First-principles data

crystal; symmetry; system; observed; method; remark; result
Te-I; -; (101̄0) plane strained biaxially by -1.5%; "unstrained Te (hexagonal, P3121): a = 4.45, c = 5.9 Å; unstrained Te (hexagonal-rhombohedral, P3121): density 6.25 g/cm³"; PBE+D3(BJ); -; "lattice constant c 5.874 Å; density 6.759 g/cm³; mean distance to the nearest neighbour 2.903 Å; shortest distance from Te to its first shell of neighbours 2.901 Å; longest distance from Te to its first shell of neighbours 2.908 Å; strain normal to the (10-10) plane 1.876 %"
ZrSn₂; Fddd; -; -; DFT-PBE; -; energy of formation -0.43 eV/atom
NaCaBO₃; C2/c; -; -; DFT-PBEsol; -; energy of formation -2.59 eV/atom
AlAsO₄; P3₂21; -; -; DFT-PBE; -; mean electron mass 0.52 m_e
LaLuO₃; C2/m; -; LaLuO3 (Pnma): optical gap 5.6 eV (at an unstated temperature, on a single crystal); vdW-DF2; -; calculated smallest direct gap 4.009 eV
InGa2As2Sb; Imm2; -; -; DFT-r2SCAN; doubtful; "shear modulus (Hill average) 34.72 GPa; Young's modulus (Hill average) 86.54 GPa; Poisson's ratio (Hill average) 0.246; Vickers hardness (empirical estimate) 5.243 GPa; longitudinal speed of sound in a polycrystal 4.336 km/s; transverse speed of sound in a polycrystal 2.515 km/s"
ordered Mg₀.₅Hg₀.₅S; R3m; -; -; PET-OMAD-S (machine-learned potential); -; "shear modulus (Hill average) 15.23 GPa; Young's modulus (Hill average) 41.96 GPa; elastic constant C11 83.85 GPa; elastic constant C12 48.38 GPa; elastic constant C13 41.32 GPa; elastic constant C33 83.09 GPa"
Ba₂AlNbO₆; Fm3̄m; -; -; DFT-PBEsol; -; "density 6.461 g/cm³; mean distance to the nearest neighbour 2.144 Å; lattice constant a 7.960 Å; mean distance from the Al site to its 6 nearest neighbours 1.972 Å"
RbLiMgF₄; P4/mmm; at 8 GPa; -; HSE06@PBE; -; calculated smallest direct gap 8.171 eV
Na₂Be₃S₄; P6̄m2; (0001) plane strained biaxially by +2.4%; -; DFT-PBEsol; -; mean electron mass 0.58 m_e
ordered MgSn₀.₅Ge₀.₅O₂; Cm; -; -; rev-vdW-DF2; -; "lattice constant a 4.560 Å; lattice constant b 4.384 Å; lattice constant c 10.18 Å; density 4.965 g/cm³; mean distance to the nearest neighbour 2.006 Å; β of the conventional cell 92.74 °"
TiWN₂; P6̄m2; -; -; DFT-r2SCAN; -; density of states within about 0.4 eV of the Fermi level 0.526 states/eV per atom